First-principles data

| formula | symmetry | theory | result | experiment |
|---|---|---|---|---|
| Ca2Rh6Pt3B6 | P6/mmm | r2SCAN meta-GGA | ΔEf -0.6 eV per atom | - |
| TlBSe3 | Cc | HSE06 hybrid DFT | computed band gap Eg 1.7 eV | - |
| LiCo7O8 | I4/mmm | r²SCAN+U | computed band gap Eg 0.3 eV | - |
| La2U3O12 | P-3m1 | r2SCAN meta-GGA | ΔEf -3.4 eV per atom | - |
| Cs3Au3SbAs | R3m | r2SCAN meta-GGA | electronic part of the relative permittivity at the r²SCAN level 6.99 | - |
| Ba2SrPb2O7 | Cmc21 | DD-r²SCANH with spin-orbit coupling | DD-r²SCANH direct–fundamental gap difference Eg,dir − Eg 0.00 eV | - |
| Ba2CdSb2 | Ibam | r²SCAN+rVV10 | ΔEf -1.1 eV per atom | - |
| Ba3Mn3O7 | C2/c | r2SCAN meta-GGA | ΔEf -2.5 eV per atom | - |
| Pb2CdTeO6 | P21/c | r2SCAN meta-GGA | electronic part of the relative permittivity at the r²SCAN level 5.34 | - |
| LaRhAs | I41md | r2SCAN meta-GGA | cell volume per atom 22 Å3/atom | volume 21.84 Å³/atom (diffraction) |
| HfNiPdAl | P4/nmm | r2SCAN meta-GGA | ΔEf -0.7 eV per atom | - |
| TlSc2F7 | Cmmm | r²SCAN+rVV10 | mass density 5.01 g/cm3; decomposition energy ΔEd (compound minus competing phases) -27 meV atom⁻¹; E_coh 5.55 eV per atom | - |
| NbSi2CN3 | P3m1 | r²SCAN+rVV10 | ΔEf -0.8 eV per atom | - |
| BOF | P3m1 | r²SCAN+D4 | computed band gap Eg 9.4 eV | - |
| BaS2 | C2/c | DD-r²SCANH with spin-orbit coupling | DD-r²SCANH direct–fundamental gap difference Eg,dir − Eg 0.02 eV | - |
| NaSbTe2 | C2/c | r2SCAN meta-GGA | cell volume per atom 33 Å3/atom | - |
| Cr2OF5 | I-4m2 | r²SCAN+U | spin polarisation of the current along its most favourable direction 0.0 %; maximum altermagnetic splitting ΔE_max 0.00 eV; average altermagnetic spin splitting 0.000 eV; energy gain of the most stable altermagnetic configuration over the lowest non-altermagnetic one -1.4 meV per magnetic atom | - |
| Ga3AlO6 | Cm | r2SCAN meta-GGA | net magnetization 0.0 μB/atom | - |
| GeS2 | I-42d | a fit to the RPA's screening (on r²SCAN's bands) | screening wave vector 1.22 Å⁻¹ | - |
| NaLiBeF4 | P-3m1 | r2SCAN meta-GGA | net magnetization 0.0 μB/atom | - |
| Tl3W2Cl9 | R3m | r²SCAN+U | computed minimum vertical gap between the valence and conduction bands 3.35 eV | - |
| trigonal K3Na(SeO4)2 | - | HSE06 hybrid DFT | net magnetization 0.0 μB/atom | - |
| Co3Os2Si | P63/mmc | r2SCAN meta-GGA | mass density 13.97 g/cm3; decomposition energy ΔEd (compound minus competing phases) 155 meV atom⁻¹; E_coh 5.85 eV per atom; DOS at the Fermi level 0.82 per eV per atom | - |
| Pt2CuAl | P4/mmm | r2SCAN meta-GGA | mass density 14.51 g/cm3; decomposition energy ΔEd (compound minus competing phases) 11 meV atom⁻¹; E_coh 5.46 eV per atom; DOS at the Fermi level 0.18 per eV per atom | - |